First-principles data

hafnium orthosilicate(010) (Cmmm), film 9.8 angstroms in thickness by HSE06@PBE -> calculated E_g (direct) 3.152 eV
wurtzite ZnO (P63mc), (10-10) surface, 11.4 Å film by PBE+D3 -> calculated E_g (direct) 0.931 eV; vs experiment: bulk ZnO (wurtzite, P63mc): band gap 3.2 eV
SnGeSe₂ (Pmc2₁), free-standing 2D crystal, 2-layer by HSEsol -> calculated E_g (direct) 1.435 eV
rock-salt yttrium mononitride(001), film 12.3 angstroms in thickness by HSE06@PBE -> calculated E_g (direct) 1.349 eV; vs experiment: bulk YN (Fm-3m): smallest direct gap 1.45 eV (powder, optical absorption edge)
monoclinic KO₃Cl(010), film 14.0 angstroms in thickness by r²SCAN -> calculated E_g (direct) 5.662 eV; vs experiment: bulk KO3Cl (P21/m): band gap 8.0 eV (reflection and photoemission yield spectra)
MgCdZnO3 (P3m1), (11-20) surface, 8.3 Å film by PBEsol -> calculated E_g (direct) 1.281 eV
CdI2-type platinum diselenide, free-standing 2D crystal, 1 layer thick by LDA -> calculated E_g (direct) 1.553 eV
In₂SeS (R3m) by PBE0@PBE -> calculated E_g (direct) 1.567 eV
CuPt-ordered In2AsSb (R3m), (11-20) surface, 6.7 Å film by RPBE -> calculated E_g (direct) 0.631 eV; vs experiment: InAs0.50Sb0.50 (alloy, zinc blende, F-43m): band gap 0.11 eV (film, 5 K, magneto-infrared transmission)
indium(III) nitride(112̄0), film 3.5 angstroms in thickness by HSE06 -> calculated E_g (direct) 2.171 eV; vs experiment: bulk InN (P63mc): band gap 0.7 eV (300 K, direct)
KYS₂(112̄0) (R3̄m), film 8.1 angstroms in thickness by r2SCAN+D3(BJ) -> calculated E_g (direct) 2.876 eV
boron nitride (P6̄m2), free-standing 2D crystal, 3-layer by PW91 -> calculated E_g (direct) 4.531 eV; vs experiment: BN (hexagonal layered, P63/mmc): smallest direct gap 6.36 eV (film, 300 K, photocurrent excitation spectroscopy)